## ScTaAl2 (space group Pmn2_1, orthorhombic), -1% (001) biaxial strain
DFT (PBEsol) results
density of states within about 0.2 eV of the Fermi level: 0.644 states/eV per atom
energy relative to the unstrained cell: 2.027 meV/atom
mean in-plane stress, positive in tension: -1.677 GPa

## Zn5SeTe4 (space group Imm2, orthorhombic), +2.25% (001) biaxial strain
Stillinger-Weber (force field) results
energy relative to the unstrained cell: 6.968 meV/atom
mean in-plane stress, positive in tension: 1.783 GPa

## CrMn2GaN (space group P4/mmm, tetragonal)
rVV10 results
net moment: 0.41 μB/atom

## HfTiCSi (space group R3m, rhombohedral), +4.5% (0001) biaxial strain, out-of-plane dimension fixed
r2SCAN meta-GGA results
remark: doubtful
energy relative to the unstrained cell: 58.69 meV/atom

## Mn3SeO6 (space group R-3, rhombohedral)
TPSS results
remark: doubtful: it includes the strain energy of another functional's geometry
energy of formation: -1.21 eV/atom

## WMoN2 (space group P-3m1), -1% biaxial strain in the (0001) plane
WC results
density of states within about 0.2 eV of the Fermi level: 0.432 states/eV per atom
mean Fermi velocity: 7.509 10⁵ m/s

## NaFeMnO4 (space group Imma, orthorhombic), uniaxial strain ∥ [001]: -0.75%
DFT (PBE) results
longest distance from Na to its first shell of neighbours: 2.174 Å
mean transverse strain: 0.314 %

## Pb3ZrTi2O9 (space group Cmm2, orthorhombic), uniaxial strain ∥ [010]: +3.6%
DFT (PBE) results
volume: 14.1 Å³/atom

## SiO2 (space group I41/amd)
r2SCAN meta-GGA results
energy relative to the C2 structure: 163.0 meV/atom

## Ge2BiSb3Te8, sheet, +2.25% biaxial strain in its plane
PBE0@PBE results
calculated smallest direct gap: 1.313 eV

## hexagonal-diamond germanium
PET-MAD-S 1.6 (machine-learned potential) results
volume: 23.0 Å³/atom
measured: Ge (Fd-3m): volume = 22.64 Å³/atom (298 K, diffraction)

## ZrMoN2 (space group C2/m, monoclinic)
DFT (PBEsol) results
energy of formation: -1.10 eV/atom

## WMoSSe3 (space group Cm)
PBE+D3(BJ) results
remark: without LO-TO splitting
top optical phonon: 398 cm-1

## Cd2InN (space group Cmcm)
DFT (PBE) results
density of states within about 0.2 eV of the Fermi level: 0.262 states/eV per atom

## tin disulfide (space group I-42d, tetragonal)
DFT (PBE) results
remark: doubtful: it relaxed to a cell whose proportions differ from the given one's by over 8%; without LO-TO splitting
top optical phonon: 341 cm-1
measured: SnS2 (P-3m1): highest zone-centre phonon = 339 cm⁻¹ (single crystal, room-temperature far-infrared reflectivity)

## InGaAsBi (space group P3m1)
SevenNet-l3i5 (machine-learned potential) results
shear modulus (Hill average): 11.96 GPa
Young's modulus (Hill average): 32.42 GPa
elastic constant C11: 47.59 GPa
elastic constant C12: 28.36 GPa
elastic constant C13: 29.50 GPa
elastic constant C33: 73.04 GPa